compound  symmetry  theory  remark  result  expt.
spinel CdCr2Se4  Fd-3m, cubic  r2SCAN  -  atomic volume 22.6 Å³/atom  volume 22.07 Å³/atom (diffraction)
rock-salt HfN  Fm-3m  BLYP  -  a-axis length 4.596 Å  a = 4.54 Å (rock-salt)
RhGa3  P42/mnm, tetragonal  PBE+D3  -  atomic volume 17.2 Å³/atom  RhGa3 (Cmc21): volume 15.56 Å³/atom (diffraction)
cyanospinel K2Hg(CN)4  -  r2SCAN  -  rigidity modulus μ of the isotropic aggregate 2.81 GPa; tensile modulus (isotropic) 7.99 GPa; isotropic Poisson ratio ν 0.421; elastic stiffness constant C11 22.0 GPa; elastic stiffness constant C12 14.4 GPa; elastic stiffness constant C13 14.4 GPa  -
covellite CuS  -  LAK  without LO-TO splitting  highest Γ-point phonon frequency 459 cm-1  CuS (P63/mmc): highest zone-centre phonon 475 cm⁻¹ (film, Raman spectroscopy)
Zn2GeO4  R-3  HSE06+D3  -  a-axis length 14.196 Å; c lattice constant 9.505 Å  a = 14.22, c = 9.48 Å
Zr2Co  I4/mcm  vdW-DF2  -  a-axis length 6.430 Å; c lattice constant 5.674 Å  a = 6.36, c = 5.514 Å (303 K, powder XRD)
zinc-blende BP  F-43m, cubic  PET-OMAD, harmonic, on a structure that the potential relaxed and DFT didn't  -  zone-center transverse-optic mode frequency ωTO 793 cm-1  zone-centre TO phonon 799 cm⁻¹ (zincblende)